Computed values

1T-tin diselenide, neutral Se-on-Sn antisite defect (Se_Sn), 27-atom cell by HSE06@PBE -> calculated width of the largest electronic gap close to EF 1.211 eV, calculated energy of the lowest unoccupied state relative to the highest occupied state 1.211 eV; vs experimental value: undoped SnSe2 (CdI2 type (C6), P-3m1): band gap 1.0 eV (indirect)
CsSbP2O8 (No. 147), N-for-O substitution (N_O) (4-fold site), 12.5% N by PBEsol+D3(BJ) -> calculated width of the largest electronic gap close to EF 2.651 eV, calculated energy of the lowest unoccupied state relative to the highest occupied state 0.000 eV
3C-SiC (F-43m) by HSE -> calculated width of the largest electronic gap close to EF 2.227 eV, calculated energy of the lowest unoccupied state relative to the highest occupied state 2.227 eV; vs experimental value: band gap 2.2 eV (3C, 298 K)
wurtzite gallium nitride, under +0.75% of biaxial strain in the (0001) plane by DFT-LDA -> calculated width of the largest electronic gap close to EF 1.599 eV, calculated energy of the lowest unoccupied state relative to the highest occupied state 1.599 eV; vs experimental value: unstrained GaN (2H, P63mc): band gap 3.39 eV (300 K)
LiO (P-62m), neutral Li interstitial, 36-atom cell by revPBE -> calculated width of the largest electronic gap close to EF 0.722 eV, calculated energy of the lowest unoccupied state relative to the highest occupied state 0.000 eV; vs experimental value: undoped LiO (P63/mmc): optical gap 3.0 eV (powder, 295 K, UV/Vis diffuse reflectance)
tetragonal TlInSe2 (I4/mcm), Mg substituting for Tl, 12.5% Mg by DFT-LDA -> calculated width of the largest electronic gap close to EF 0.742 eV, calculated energy of the lowest unoccupied state relative to the highest occupied state 0.000 eV; vs experimental value: undoped TlInSe2 (I4/mcm): band gap 1.1 eV
ordered ZnS0.5Se0.25Te0.25 (No. 25), under -3% of biaxial strain in the (010) plane ({100} on the underlying tetragonal axes) by r2SCAN+D3(BJ) -> calculated width of the largest electronic gap close to EF 1.598 eV, calculated energy of the lowest unoccupied state relative to the highest occupied state 1.598 eV
ordered Na0.5Li0.5BaAs (No. 189) by HSE06@PBE -> calculated width of the largest electronic gap close to EF 1.325 eV, calculated energy of the lowest unoccupied state relative to the highest occupied state 1.325 eV
lithium hydroxide (LiOH), two-dimensional crystal by SCAN -> calculated width of the largest electronic gap close to EF 4.661 eV, calculated energy of the lowest unoccupied state relative to the highest occupied state 4.661 eV
alpha-LiH2N (No. 82) by HSEsol -> calculated width of the largest electronic gap close to EF 4.760 eV, calculated energy of the lowest unoccupied state relative to the highest occupied state 4.760 eV
ordered InAl0.5Ga0.5O3 (No. 8), neutral O-site vacancy (V_O) (site 3 of 6), 30-atom cell by HSE06@PBE -> calculated width of the largest electronic gap close to EF 2.377 eV, calculated energy of the lowest unoccupied state relative to the highest occupied state 2.377 eV
rutile SnO2 (P42/mnm), neutral O vacancy, 24-atom cell by GGA-PBE -> calculated width of the largest electronic gap close to EF 0.911 eV, calculated energy of the lowest unoccupied state relative to the highest occupied state 0.911 eV; vs experimental value: SnO2 (P42/mnm): band gap 3.6 eV (n-type)
CdZn5O6 (No. 156) by HSE -> calculated width of the largest electronic gap close to EF 1.720 eV, calculated energy of the lowest unoccupied state relative to the highest occupied state 1.720 eV
ordered Mg0.5Zn0.5Cl2, Cu-for-Zn substitution (Cu_Zn) in a sheet, 16.7% Cu by AM05 -> calculated width of the largest electronic gap close to EF 3.894 eV, calculated energy of the lowest unoccupied state relative to the highest occupied state 0.072 eV
cadmium chromium sulfide (CdCr2S4) (No. 141) by DFT-LDA -> calculated width of the largest electronic gap close to EF 0.303 eV, calculated energy of the lowest unoccupied state relative to the highest occupied state 0.303 eV; vs experimental value: CdCr2S4 (spinel, Fd-3m): optical gap 1.6 eV (300 K, approximate)
hafnium diselenide (HfSe2), two-dimensional crystal by HSE -> calculated width of the largest electronic gap close to EF 1.177 eV, calculated energy of the lowest unoccupied state relative to the highest occupied state 1.177 eV